Computed values

crystal & symmetry & case & lab value & method & remark & result \\
\hline
ordered Ta$_{0.5}$Nb$_{0.5}$P & No. 8 & neutral Ta self-interstitial, supercell of 24 atoms & - & r²SCAN & - & maximum host-atom displacement Δr$_{max}$ 1.517 Å \\
Nb5MoN6 & P-6m2 & Bi substituting for Nb (site 3 of 3), 5% Bi & - & DFT-LDA & - & unit-cell parameter a 2.951 Å; unit-cell edge length c 16.51 Å; average distance from the dopant site to its 6 nearest neighbors 2.379 Å; atomic volume change ΔΩ/Ω$_{0}$ 1.897 % \\
TiTa$_{3}$C$_{3}$ & No. 160 & - & - & DFT-LDA & - & E$_{form}$ -0.70 eV atom⁻¹ \\
Sb4Te5Se & P1 & - & - & r²SCAN & - & calculated energy of the lowest unoccupied state relative to the highest occupied state 0.092 eV \\
ordered PtGe$_{0.25}$Si$_{0.75}$ & No. 6 & neutral Pt vacancy (site 1 of 4), 32-atom supercell, elemental reference states & - & MACE-MPA-0 (machine-learned potential) & - & formation energy E$_{f}$ 1.81 eV \\
TaNbN & No. 156 & (11$\bar{2}$0)-oriented surface, 4.6 Å thick & - & GGA-PBEsol & - & mean density of states in a window of roughly ±0.2 eV centred on E$_{F}$ 0.769 states/eV per atom \\
B1 NbC & - & (110)-oriented surface, 14.3 Å thick & NbC (Fm-3m): mean surface energy = 2.35 J/m² & MACE-MPA-0 (machine-learned potential) & - & surface energy per unit area 2.44 J/m^2 \\
defect chalcopyrite ZnGa$_{2}$S$_{4}$ & No. 82 & Si atom occupying a Ga lattice site (site 1 of 2), 1 of 10 replaced & - & PET-MAD-S 1.6 (machine-learned potential) & - & substitutional energy 0.71 eV \\
ZrTiN2 & P4/mmm & (110) surface, 8.8 Å film & - & DFT-LDA & - & surface energy per unit area 1.66 J/m^2 \\
CaScPt4 & F-43m & neutral Sc-on-Pt antisite, 24-atom cell & - & GGA-PBEsol & - & mean outward relaxation of the nearest neighbours around the defect -0.059 Å; maximum host-atom displacement Δr$_{max}$ 0.168 Å \\
CoNiSi$_{4}$ & No. 166 & (11$\bar{2}$0)-oriented surface, 5.7 Å thick & - & GGA-PBEsol & - & surface energy per unit area 1.85 J/m^2 \\
RuPdGeSi & P21 & (100) surface, 14.4 Å film & - & PET-MAD-S 1.6 (machine-learned potential) & - & surface energy per unit area 1.52 J/m^2 \\
YNbN$_{2}$S & No. 187 & - & - & PET-OMat-S (machine-learned potential) & - & VRH shear modulus G 50.12 GPa; E$_{Hill}$ 135.4 GPa; c$_{11}$ 232.6 GPa; c$_{12}$ 156.0 GPa; c$_{13}$ 88.73 GPa; c$_{33}$ 240.8 GPa \\
Pb$_{3}$S$_{2}$Se & No. 139 & - & - & PET-OMat-S (machine-learned potential) & - & E$_{form}$ -0.55 eV atom⁻¹ \\
WZ GaAs & - & neutral interstitial Li, 36-site supercell, μ_Ga at the Ga-rich limit & - & GGA-PBE & doubtful: it includes the strain energy of another functional's geometry & formation energy E$_{f}$ 0.49 eV \\
Y$_{2}$GeI$_{2}$ & No. 166 & neutral I vacancy, 35-atom supercell, elemental reference states & - & DFT-LDA & doubtful: it includes the strain energy of another functional's geometry & formation energy E$_{f}$ 3.30 eV \\
TiTaSi$_{4}$ & No. 38 & neutral antisite Ti on the Ta sublattice, 30-atom supercell, elemental reference states & - & PET-MAD-S 1.6 (machine-learned potential) & - & formation energy E$_{f}$ -0.69 eV \\
Ba2CdAs2 & Cmc21 & (100) surface, 9.1 Å film & - & GGA-PBE & - & calculated VBM–CBM gap 0.55 eV \\
vacancy-ordered double perovskite Cs2TeCl6 & Fm-3m & - & volume = 31.69 Å³/atom (diffraction) & r²SCAN & - & cell volume per atom 32.8 Å³/atom \\
WSeTe & - & neutral Te vacancy in a sheet, supercell of 36 atoms & - & r²SCAN & doubtful & E$_{vac}$ − E$_{VBM}$ 5.04 eV \\
ordered Sn$_{0.75}$Si$_{0.25}$O$_{2}$ & No. 65 & neutral O vacancy (next to 3 Sn), 24-atom supercell, elemental reference states & - & SevenNet-l3i5+D3(BJ) (machine-learned potential) & - & formation energy E$_{f}$ 4.42 eV \\
sinoite (Si$_{2}$N$_{2}$O) & - & (110)-oriented surface, 14.0 Å thick & - & PBE+D3(BJ) & doubtful: it includes the strain energy of another functional's geometry & surface energy per unit area 2.05 J/m^2 \\
HfTiSbP & No. 186 & (11$\bar{2}$0)-oriented surface, 9.3 Å thick & - & PET-OMat-S (machine-learned potential) & - & surface energy per unit area 1.44 J/m^2 \\
211 MAX phase Zr$_{2}$AlC & - & neutral Al self-interstitial, supercell of 32 atoms & - & GGA-PBE & - & mean density of states in a window of roughly ±0.4 eV centred on E$_{F}$ 0.345 states/eV per atom \\
brookite (TiO$_{2}$) & - & (010)-oriented surface, 4.6 Å thick & TiO2 (phase not stated): ionisation energy = 7.3 eV & PBE+U & - & E$_{vac}$ − E$_{VBM}$ 8.02 eV \\
ordered Ge$_{0.5}$Sn$_{0.5}$O$_{2}$ & No. 4 & - & - & MACE-MPA-0 (machine-learned potential) & - & max. Γ phonon freq. (computed cell) 821.9 1/cm \\
HfTaC$_{2}$ & No. 123 & - & Ta0.5Hf0.5C (alloy, rock salt, Fm-3m): density = 13.6 g/cm³ (X-ray diffraction) & GGA-PBE & - & unit-cell parameter a 3.229 Å; unit-cell edge length c 4.545 Å; density 13.44 g/cm³; average distance from each atom to its closest neighbor 2.272 Å; shortest interatomic distance d$_{min}$ 2.272 Å \\
Ta3Nb2Si2C3 & Imm2 & - & - & GGA-PBEsol & - & E$_{form}$ -0.16 eV atom⁻¹ \\
TiMoSi$_{2}$ & No. 187 & (010)-oriented surface, 4.4 Å thick & - & GGA-PBEsol & - & work function 3.75 eV \\
vacancy-ordered double perovskite Cs$_{2}$SnBr$_{6}$ & No. 225 & Se atom occupying a Br lattice site, doped with 4.17% selenium & - & HSE & doubtful & calculated largest energy gap near the Fermi level 1.325 eV \\
RbKMg$_{2}$F$_{6}$ & No. 123 & neutral F vacancy (site 1 of 3), supercell of 30 atoms & - & GGA-PBEsol & - & mean outward relaxation of the nearest neighbours around the defect 0.005 Å; maximum host-atom displacement Δr$_{max}$ 0.043 Å \\
LiGaAsI & R3m & (11-20) surface, 10.4 Å film & - & HSE06@PBE & - & E$_{vac}$ − E$_{VBM}$ 5.48 eV \\